First-principles data

compound	space group	case	functional	remark	result	measured
monoclinic Zr2Au4Cd3	C2/m	-	r2SCAN	-	volume 19.4 Å^3/atom	-
trigonal SnGe2SeTe2	P-3m1	(11-20) biaxial strain, ε_∥ = +3%, ε_⊥ = 0	r2SCAN	doubtful	strain-induced change in total energy 17.19 meV per atom	-
hexagonal Sr2Ag2PSb	P-6m2	at 2 GPa	MACE-MPA-0 (machine-learned potential)	-	volume 25.2 Å^3/atom	-
orthorhombic RhAgCu6	Pmm2	-	PBEsol	-	D_calc 9.913 g/cm³; mean nearest-neighbor separation 2.550 Å; length of lattice vector a 2.632 Å; b-axis length 8.481 Å; lattice constant c 4.443 Å; average nearest-neighbor distance at the 12-coordinate Rh site 2.587 Å	-
monoclinic mercury(II) molybdate (HgMoO4)	P2/c	-	HSE06	-	calculated bandgap energy 2.99 eV	-
Z-phase NbCrN	-	-	r²SCAN+rVV10	-	DOS within ~0.2 eV of E_F 0.380 states/eV per atom	-
tetragonal Pd2AgCu3	I4/mmm	I4/mmm ordered phase, 56% dissimilar pairs	PBEsol	-	volume 13.3 Å^3/atom	-
tetragonal CdCo2AsP	I4mm	-	MACE-MPA-0 (machine-learned potential)	-	ΔH_f -0.18 eV atom⁻¹	-
orthorhombic Nb4Mn3Fe	Pmmm	(010)-plane biaxial strain: -0.8%	r2SCAN	-	DOS within ~0.2 eV of E_F 0.522 states/eV per atom; spin polarization P close to the Fermi level 42.56 %; maximum atom-resolved spin moment 1.649 Bohr magnetons	-
TaCo2	Fd-3m	-0.75% biaxial strain in the (001) plane	PBEsol+DMFT	-	calculated bandgap energy 0.00 eV	-
RbTlIn2Cl4	P2/m	-	r2SCAN	doubtful	electron band mass 0.42 m_e	-
Ti3Cu4	I4/mmm	-2.4% uniaxial strain along [001]	EAM (force field)	-	strain-induced change in total energy 1.056 meV per atom; tension-positive uniaxial stress -1.052 GPa	-
monoclinic Se2I	C2/m	-	PET-OMat-S+D3(BJ) (machine-learned potential)	-	K_0 19 GPa	-
Ca2CrVO6	C2/m	-	r2SCAN	-	net spin moment 0.30 μB per atom	-
orthorhombic Ca2ZrSnO6	Pmm2	cell parameters taken from Pb2ZrSnO6	GW (G₀W₀@PBEsol)	-	calculated lowest direct bandgap 4.528 eV	-
cubic ordered Zr0.5Ti0.5Co	Fm-3m	(111)-plane biaxial strain: -2.4%	r2SCAN	-	volume 14.6 Å^3/atom	-
monoclinic C4H12Ag2N4O8Pt	P21/c	-	DD-RSH-CAM	-	calculated bandgap energy 5.45 eV	-
rhombohedral cobalt metastannate (CoSnO3)	R-3	under uniaxial strain of -1% in the [0001] direction	HSE06	-	volume 11.3 Å^3/atom	-
tetragonal Mo2Co3Al	P4/mmm	-	r2SCAN	-	D_calc 8.981 g/cm³; mean nearest-neighbor separation 2.516 Å; length of lattice vector a 2.672 Å; lattice constant c 10.24 Å; d_min(Mo–any atom) 2.599 Å	-
tetragonal WAu8	I4/mmm	-	rMS-RPBEl	doubtful: it includes the strain energy of another functional's geometry	ΔH_f 0.23 eV atom⁻¹	-
rhombohedral VAl2Mo2C5	R3m	-	r2SCAN	-	ΔH_f 0.00 eV atom⁻¹	-
tetragonal ZrV3	P4/nmm	-	PBEsol	-	C33 159.1 GPa; C44 20.23 GPa; Poisson's ratio (Voigt–Reuss–Hill average) 0.391; polycrystalline longitudinal sound velocity 5.159 km s⁻¹; polycrystalline transverse sound velocity 2.179 km s⁻¹; elastic Debye temperature θ_D 295.1 K	-
rhombohedral Sc2SiS	R-3m	-	SCAN+rVV10	-	DOS within ~0.2 eV of E_F 0.276 states/eV per atom; avg. Fermi velocity v_F 4.825 10⁵ m/s	-
rhombohedral Al2Ga3P4As	R3m	-	PET-OMAD-S (machine-learned potential)	-	ΔH_f -0.44 eV atom⁻¹	-
hexagonal Cu6AlSn	P-6m2	-	SevenNet-l3i5 (machine-learned potential)	-	volume 13.4 Å^3/atom	-
monoclinic ScHfAu4	C2/m	-	r2SCAN	-	calculated bandgap energy 0.00 eV	-
rhombohedral CaZnSeTe	R3m	-	GW (G₀W₀@r²SCAN)	-	calculated bandgap energy 1.42 eV	-
trigonal Cs2La2TeSe3	P3m1	-	HSE06	-	calculated lowest direct bandgap 2.853 eV; orientationally averaged effective hole mass (harmonic average) 0.681 m_e	-
hexagonal KCuH3	P63/mmc	-	HSE06	-	Poisson's ratio (Voigt–Reuss–Hill average) 0.242; polycrystalline longitudinal sound velocity 4.362 km s⁻¹; polycrystalline transverse sound velocity 2.545 km s⁻¹; elastic Debye temperature θ_D 355.8 K	-
trigonal In3AlP3As	P3m1	(0001)-plane biaxial strain: -1.5%	WC	-	calculated bandgap energy 0.48 eV	-
L12 titanium trialuminide	Pm-3m	-	EAM (force field)	-	polycrystalline longitudinal sound velocity 5.056 km s⁻¹; polycrystalline transverse sound velocity 2.688 km s⁻¹; elastic Debye temperature θ_D 348.0 K	TiAl3 (I4/mmm): Debye temperature 681 K (single crystal, 295 K, from elastic constants, ultrasonic velocities)
rhombohedral Al7As4Sb3	R3	under uniaxial strain of +2.4% in the [0001] direction	rVV10	-	orientationally averaged effective hole mass (harmonic average) 0.171 m_e; strain-induced change in total energy 4.874 meV per atom; tension-positive uniaxial stress 2.448 GPa	-